In3AsS3 (P1) by RS-DDH -> calculated widest DOS gap near the Fermi level E_F 1.280 eV, calculated energy separation between the highest filled and lowest empty states 1.280 eV
Tl2SnTe5 (Fmmm) by HSE06 hybrid DFT -> calculated widest DOS gap near the Fermi level E_F 0.449 eV, calculated energy separation between the highest filled and lowest empty states 0.449 eV [experimental value: Tl2SnTe5 (phase not stated): band gap 0.25 eV (Seebeck curve shape)]
TiSn3S6Se2 (P3m1) by mBEEF -> calculated widest DOS gap near the Fermi level E_F 0.573 eV, calculated energy separation between the highest filled and lowest empty states 0.573 eV
orthorhombic BaSi2, substitutional Mn on the Si site (Mn_Si) (site 2 of 3), 1-in-16 replacement by HSE06 hybrid DFT -> calculated widest DOS gap near the Fermi level E_F 0.562 eV, calculated energy separation between the highest filled and lowest empty states 0.562 eV, total spin magnetic moment of the cell 5 μ_B, maximum atom-resolved spin moment 4.370 μ_B [experimental value: undoped BaSi2 (orthorhombic, BaSi2 type, Pnma): band gap 1.3 eV (300 K, indirect; one of two listed values)]
Sc2GaAlN4 (C2/m) by BLYP -> calculated widest DOS gap near the Fermi level E_F 1.231 eV, calculated energy separation between the highest filled and lowest empty states 1.231 eV
LiSrBi (Pnma) by HSE06 hybrid DFT -> calculated widest DOS gap near the Fermi level E_F 1.074 eV, calculated energy separation between the highest filled and lowest empty states 1.074 eV
CsKNa2Te2 (C2/m), Hg substituting for Na, 1 in 8 by r2SCAN meta-GGA (remark: doubtful: the moment doesn't fit the electron count, so bands are partly filled on this k-mesh) -> calculated widest DOS gap near the Fermi level E_F 1.351 eV, calculated energy separation between the highest filled and lowest empty states 0.000 eV
CdGePAs (Cc), substitutional Se on the P site (Se_P), 1-in-8 replacement by HSE06 hybrid DFT -> calculated widest DOS gap near the Fermi level E_F 0.737 eV, calculated energy separation between the highest filled and lowest empty states 0.000 eV
cubic Hf3N4 (I-43d) by HSE06 hybrid DFT -> calculated widest DOS gap near the Fermi level E_F 1.944 eV, calculated energy separation between the highest filled and lowest empty states 1.944 eV [experimental value: band gap 2.05 eV (soft X-ray absorption and emission spectroscopy)]
ordered PbS0.4Se0.2Te0.4 (C2/m), neutral vacancy on the Te sublattice (V_Te), 30 atoms per supercell by rSCAN -> calculated widest DOS gap near the Fermi level E_F 0.483 eV, calculated energy separation between the highest filled and lowest empty states 0.445 eV
LiCaGaN2 (P21/c) by BLYP -> calculated widest DOS gap near the Fermi level E_F 2.456 eV, calculated energy separation between the highest filled and lowest empty states 2.456 eV
In5Al2NP6 (Cm), substitutional Cd on the In site (Cd_In) (site 1 of 5), 20% Cd doping by r2SCAN meta-GGA -> calculated widest DOS gap near the Fermi level E_F 1.129 eV, calculated energy separation between the highest filled and lowest empty states 0.000 eV